| Crystal | Space group | System | Method | Remark | Result | experiment |
|---|---|---|---|---|---|---|
| thenardite (Na2O4S) | - | (001) surface, film thickness 12.5 Å | GGA-PBE | - | surface energy per unit area 0.29 J m⁻² | - |
| hexagonal close-packed Ir | - | neutral Ir(i) center, 36-atom cell, chemical potentials of the pure elements | GFN1-xTB (tight binding) | - | E_form 3.34 eV | - |
| WTe2MoO12 | P4/mmm | - | GGA-PBE | doubtful: it includes the strain energy of another functional's geometry | ΔE_mix vs. P4/mmm W3MoO12 and P4/mmm Te3MoO12 -31.04 meV per atom | - |
| CGeSi2 | R3m, #160 | - | GGA-PBEsol | - | near-Fermi-level density of states (DOS, window half-width ≈ 0.4 eV) 0.121 states/eV per atom | - |
| Pb6S3SeTe2 | P2/m | - | GGA-PBE | - | volume per atom 30.4 Å³ per atom | - |
| AlIn3N4 | P3m1, #156 | neutral V(N) center (site 3 of 4), 32-atom supercell | r²SCAN | - | mean outward NN displacement Δr around the defect -0.077 Å; displacement d_max of the most displaced host atom 0.103 Å | - |
| Al3InP4 | P-43m, #215 | - | SevenNet-0 (machine-learned potential) | - | bulk elastic modulus 81 GPa | - |
| PtS2 | P-3m1, #164 | 2D slab, number of layers: 2 | GGA-PBE | - | theoretical band gap 0.78 eV | PtS2 (P-3m1): optical gap 1.6 eV (nanostructure, 1 layer) |
| FeB-type SiZr | - | Al(Si) center, 12.5% Al-doped, under -1.6% (001) epitaxial strain | GGA-PBE | - | near-Fermi-level density of states (DOS, window half-width ≈ 0.4 eV) 0.319 states/eV per atom | - |
| Al2Ga2GeO8 | C2/m, #12 | (001) surface, film thickness 15.2 Å | GGA-PBEsol | - | IP 6.76 eV | - |
| InGaSe2 | R3m | sheet, 3 layers | PBE+D3(BJ) | doubtful | EA 4.91 eV | - |
| Ge2LuO7Y | C2, #5 | - | mBJ | doubtful | hole effective mass mh* harmonically averaged over directions 4.410 m0 | - |
| MgSe2Zn | P3m1, #156 | neutral V(Mg) center, 36-atom supercell | GGA-PBEsol | doubtful: the moment doesn't fit the electron count, so bands are partly filled on this k-mesh | total magnetic moment per cell 1.035 μ_B; largest on-site spin moment 0.143 μ_B | - |
| BN | - | 2D slab | BLYP | - | theoretical maximum gap around the Fermi energy 4.021 eV; theoretical HOMO-LUMO energy gap ΔEHL 4.021 eV | - |
| alpha-MgCl2 | R-3m | sheet, 1 layer | HSE06@PBE | - | theoretical band gap 7.45 eV | bulk MgCl2 (R-3m): band gap 9.2 eV |
| B2 CoAl | Pm-3m | - | EAM (force field) | - | volume per atom 10.9 Å³ per atom | - |
| GaInO3 | R3c, #161 | - | PBEsol0 | - | theoretical band gap 4.07 eV | GaInO3 (β-Ga2O3 type, C2/m): band gap 3.3 eV (approximate) |
| TaNbP2 | Imm2 | neutral Ta vacancy, 36-atom cell, from the pure elements | GGA-PBEsol | doubtful | E_form 4.65 eV | - |
| HfSSe | P3m1, #156 | - | PET-MAD-S 1.6+D3(BJ) (machine-learned potential) | - | volume per atom 23.6 Å³ per atom | - |
| Ge2HfO8Zr | I-4, #82 | Sb(Ge) center (site 2 of 2), on 1 of 4 sublattice sites | GGA-PBE | - | total magnetic moment per cell 0.998 μ_B; largest on-site spin moment 0.128 μ_B | - |
| NbP | P6_3/mmc, #194 | O(P) center, 12.5% O doping | GGA-PBEsol | - | near-Fermi-level density of states (DOS, window half-width ≈ 0.4 eV) 0.429 states/eV per atom | - |
| zinc-blende SiGe | F-43m | (110) surface, 7.9 Å film, hydrogen-capped | WC | - | theoretical band gap 1.25 eV | Si0.5Ge0.5 (alloy, amorphous): optical gap 1.43 eV (film, hydrogenated a-Si,Ge:H, about 50 at.% Ge, magnetron sputtered, Tauc plot) |
| HfO4Sn | Cmmm, #65 | (010) surface, film thickness 13.6 Å | GGA-PBEsol | - | EA 5.58 eV | - |
| SSe3W2 | Pmc2_1, #26 | 2D slab, 1 monolayer | PBE+D3(BJ) | doubtful | EA 3.67 eV | - |